First-principles data

Calculations on InAlO<sub>3</sub> (Cm, no. 8) with PBE yield a static dielectric constant of 16.
Calculations on SnSiO<sub>4</sub> (Cmmm, no. 65) with PW91 yield a formation energy of -2.0 eV per atom.
With PBEsol0, we obtain for LiLaTi<sub>2</sub>O<sub>6</sub> (I-42m, no. 121) (under 9 GPa) a calculated smallest direct gap of 4.444 eV.
In experiments on PbSnO3 (Fd-3m), the band gap is 2.8 eV (powder, UV-vis diffuse reflectance). With GW (G₀W₀@PBE), we obtain for cubic perovskite PbSnO<sub>3</sub> a calculated smallest direct gap of 3.773 eV.
Calculations on Co2PI (R-3m) with MACE-MPA-0 (machine-learned potential) yield a bulk modulus of 83 GPa.
With PBE, we obtain for CuTaO<sub>3</sub> (Cmcm, no. 63) (remark: doubtful) a density of 5.831 g/cm³, a lattice constant a of 8.041 Å and a mean distance from the Cu site to its 4 nearest neighbours of 2.305 Å.
With WC, we obtain for KLaSn<sub>2</sub>S<sub>6</sub> (P4/mmm, no. 123) a density of states within about 0.2 eV of the Fermi level of 0.194 states/eV per atom.
Calculations on Li<sub>2</sub>TaAsO<sub>6</sub> (R-3, no. 148) with MACE-MPA-0 (machine-learned potential) (remark: without LO-TO splitting) yield a highest zone-center phonon of 827 cm⁻¹.